DFT results

| crystal | symmetry | system | theory | remark | result | expt. |
|---|---|---|---|---|---|---|
| LiZnGa2 | P2/m | - | PBEsol | - | D(E) averaged from about 0.4 eV below to about 0.4 eV above E_F 0.283 states/eV per atom | - |
| O2Si | P6422 | - | PBE | - | E_form -2.6 eV/atom | O2Si (phase not stated): formation enthalpy -910.7 kJ/mol (298 K) |
| CuNaO2 | Cmc21 | - | PBEsol | - | relative total energy (Cmcm phase taken as zero) 53.61 meV atom⁻¹ | - |
| NbWS2Te2 | - | sheet, +1% biaxial strain in its plane | r2SCAN | doubtful | electron work function 5.0 eV | - |
| AsInN2 | P-4m2 | - | PBE | - | atomic volume 15 Å³ per atom | - |
| rock-salt CaTe | Fm-3m | -2% uniaxial strain along [001] | PBEsol | - | atomic volume 31 Å³ per atom | unstrained CaTe (Fm-3m): volume 31.93 Å³/atom (diffraction) |
| ordered MoSe0.5Te1.5 | P3m1 | -2% [0001] uniaxial strain | LDA | - | calculated electronic band gap 0.3 eV | - |
| InGaTe2 | P-6m2 | - | PET-OMAD-S+D3(BJ) (machine-learned potential) | - | atomic volume 30 Å³ per atom | - |
| ordered W0.25Mo0.75S2 | Pmm2 | - | PET-MAD-S 1.6+D3(BJ) (machine-learned potential) | - | lowest optical phonon frequency at Γ (imaginary shown as negative) 34.08 cm^-1 | - |
| rhombohedral MoS2 | - | +3.6% [11-20] uniaxial strain | LDA | - | atomic volume 17 Å³ per atom | unstrained MoS2 (R3m): volume 17.73 Å³/atom (diffraction) |
| Rb4ZnHgCl8 | Pm | on the lattice of Cs4ZnHgCl8 | HSE06@PBE | - | calculated electronic band gap 4.4 eV | - |
| Al3O14Si2Sr3Ta | P321 | using the Sr3Ga3Si2TaO14 cell parameters | PBEsol | - | calculated minimum direct band gap 4.550 eV | - |
| ordered Ba0.5Sr0.5Cl2 | P4/mmm | - | PBEsol | doubtful | effective mass of electrons 0.51 m_0 | - |
| ordered VSe0.5S0.5 | Pmmn | (010)-plane biaxial strain: +1.6%, cell clamped out of plane | PET-OMAD-S (machine-learned potential) | - | strain energy E_s 6.242 meV atom⁻¹; average in-plane stress (σ_xx + σ_yy)/2 (tensile > 0) 4.196 GPa | - |
| ordered Sr2AlTa0.5Nb0.5O6 | I4/mmm | - | PBE | - | calculated minimum direct band gap 0.841 eV | - |
| Co3Li2O8Ta | R-3m | -1% [0001] uniaxial strain | PBEsol | - | atomic volume 9 Å³ per atom | - |